DFT results

CsMgCl3 (P6_3/mmc) by GGA-PBE => computed band gap 5.42 eV [observed: band gap = 8.5 eV]
ZnHgSTe (P3m1), (11-20)-oriented surface, film thickness 8.6 Å by HSE06+D3(BJ) => computed band gap 2.02 eV
ZrNiSi2 (Pmn2_1) by GGA-PBE => computed band gap 0.00 eV
Al2PAs (R3m) by PBE+D3(BJ) => computed band gap 1.38 eV
KTlO (C2/m) by PBEsol+D3(BJ) => computed band gap 1.10 eV
rock-salt SrTe (Fm-3m), (110) surface, 11.9 Å film by PBE0@PBE => computed band gap 2.92 eV [observed: bulk SrTe (Fm-3m): smallest direct gap = 3.6 eV (optical spectroscopy)]
FeB (Cmcm), (001)-oriented surface, film thickness 5.9 Å by LDA => computed band gap 0.00 eV [observed: bulk FeB (Pnma): band gap = 0 eV (a metal, no gap)]
Li2TaNbO6 (R3) by HSE06@PBE => computed band gap 6.05 eV
HfTiSi2, (100) film, about 7 Å thick (on the ordered crystal's own axes), with Ta for the outermost Ti by HSE => computed band gap 0.00 eV
CdSnAs2 (R-3m), (11-20)-oriented surface, film thickness 4.0 Å by rSCAN => computed band gap 1.34 eV [observed: bulk CdSnAs2 (I-42d): band gap = 0.26 eV]
InGaTe2 (P6_3mc) by r2SCAN+D3(BJ) => computed band gap 0.54 eV
Pb4S3Se (R-3m), (11-20)-oriented surface, film thickness 10.7 Å by HSE => computed band gap 0.71 eV
In2AsSb (P3m1), (11-20) surface, 8.9 Å film by HSE => computed band gap 1.52 eV [observed: InAs0.50Sb0.50 (alloy, zinc blende, F-43m): band gap = 0.11 eV (film, 5 K, magneto-infrared transmission)]
Al5PAs4 (I-4m2) by HSE => computed band gap 2.12 eV
SnSi3S4Se4 (P1) by PBE0@PBE => computed band gap 3.35 eV
MgZn3O4 (Pm-3m) by r²SCAN => computed band gap 1.88 eV [observed: Mg0.25Zn0.75O (alloy, wurtzite, P63mc): band gap = 3.8 eV (film, 300 K, optical absorption)]
diamond (C), (110)-oriented surface, 7.5 Å film with H-terminated surfaces by HSE06@PBE => computed band gap 2.94 eV [observed: bulk C (diamond, Fd-3m): band gap = 5.5 eV]
Zn3PbSn2As2P4 (I212121) by GGA-PBE => computed band gap 0.00 eV
FeTeSe (Pmn2_1), (100)-oriented surface, film thickness 9.3 Å by GGA-PBEsol (remark: doubtful) => computed band gap 0.00 eV
Na3LiNb4N8 (R-3m) by GGA-PBEsol => computed band gap 0.99 eV
Rb2S3 (Cmc2_1), (100)-oriented surface, film thickness 7.4 Å by HSE06@PBE => computed band gap 2.76 eV
Tl2AlInSe4 (I-42m), (100)-oriented surface, film thickness 8.0 Å by rev-vdW-DF2 => computed band gap 0.99 eV
Al3GaP4 (Cm), (010)-oriented surface, film thickness 3.9 Å by PBE+D3(BJ) => computed band gap 2.16 eV
tetrataenite (NiFe), (101)-oriented surface, film thickness 12.1 Å by GGA-PBE => computed band gap 0.00 eV
Sn2SSe (R-3m), (11-20)-oriented surface, film thickness 8.3 Å by HSE => computed band gap 1.23 eV
Y2ScGaN4 (R3m), (11-20)-oriented surface, film thickness 8.2 Å by HSE => computed band gap 1.60 eV
MgSiN2 (R-3m), (11-20)-oriented surface, film thickness 7.1 Å by r²SCAN => computed band gap 1.76 eV [observed: bulk MgSiN2 (wurtzite-type superstructure, orthorhombic, Pna21): band gap = 5.6 eV (powder, X-ray absorption and emission spectroscopy)]
CdZnSeTe (R3m) by HSE06@PBE => computed band gap 1.39 eV
AgAl4 (C2/m), (100) surface, 4.1 Å film by GGA-PBEsol => computed band gap 0.00 eV
wurtzite AlN (P63mc) by HSE06@PBE => computed band gap 5.38 eV [observed: band gap = 6.19 eV (7 K)]
TiSi, thin (100)-oriented layer, about 7 Å thick, with vanadium in place of the outermost titanium by r2SCAN+rVV10 => computed band gap 0.00 eV
TiPdSi2 (Pmn2_1), (100)-oriented surface, film thickness 7.8 Å by r²SCAN => computed band gap 0.00 eV